| compound | space group | system | theory | computed band-gap energy [eV] | experiment |
|---|---|---|---|---|---|
| Ni2Fe2Co2Pd | Pm | Pm ordering, 46% unlike pairs | HSEsol | 0.00 | - |
| ZnCN2 | R-3m | - | B3PW91 | 3.73 | ZnCN2 (I-42d): band gap 4.32 eV (indirect gap) |